First-principles data

BiSbSeTe2 [Cm], -2.4% strain along [100], no Poisson relaxation
functional: r2SCAN+D3(BJ)
mean distance to the closest neighbouring atom: 2.925 Å
shortest bond length from Se to its first coordination sphere: 2.720 Å
longest Se–neighbour distance in the first coordination sphere: 3.239 Å

MoWO6 [P4mm]
functional: HSE06@PBE
calculated minimum direct band gap: 1.820 eV

rhodochrosite (MnCO3) [R-3c]
functional: r2SCAN+rVV10
highest spin magnetic moment among all atomic sites: 4.561 μ_B
lab value: ordered moment = 5 μB (calcite, for Mn)

PbGe2Te3 [P-3m1]
functional: WC
average electron effective mass: 0.10 m_e

BaSrHfTiO6 [F-43m]
functional: HSE06
calculated band gap Eg: 4.02 eV

LaRu3GeSi [P63/mmc]
functional: SevenNet-l3i5 (machine-learned potential)
enthalpy of formation: -0.59 eV/atom

SnSiO4 [P-421m]
functional: HSE06@PBE
calculated minimum direct band gap: 3.586 eV

Zr3MoN2 [Imm2]
functional: LDA
mass density: 7.482 g cm⁻³
mean distance to the closest neighbouring atom: 2.130 Å
lattice parameter along the a axis: 4.266 Å
unit cell dimension b: 4.531 Å
lattice constant c: 9.131 Å
avg. NN distance at the Zr site (3 neighbors): 2.203 Å

Mg4Zn3O7 [C2/m], C2/m ordering, 48% unlike pairs
functional: PBE+D3
remark: doubtful: it includes the strain energy of another functional's geometry
enthalpy of formation: -2.14 eV/atom

GaAl3N4 [P-43m], +1.8% shear strain between [001] and [110]
functional: GW (G₀W₀@PBEsol)
calculated minimum direct band gap: 4.726 eV
lab value: Al0.75Ga0.25N (alloy, wurtzite, P63mc): band gap = 5.25 eV (film, 300 K, deep-UV photoluminescence)

VMoSe2Te2 [P-6m2]
functional: rev-vdW-DF2
mean density of states in a window of roughly ±0.2 eV centred on EF: 0.326 states/eV per atom
spin polarisation of the electronic states near the Fermi level: -19.50 %
highest spin magnetic moment among all atomic sites: 0.810 μ_B

B1 indium nitride, biaxial ε∥ = +2.4%, (001) plane
functional: MACE-MPA-0 (machine-learned potential)
lowest ω_opt(Γ) (< 0 if imaginary): 71.12 cm⁻¹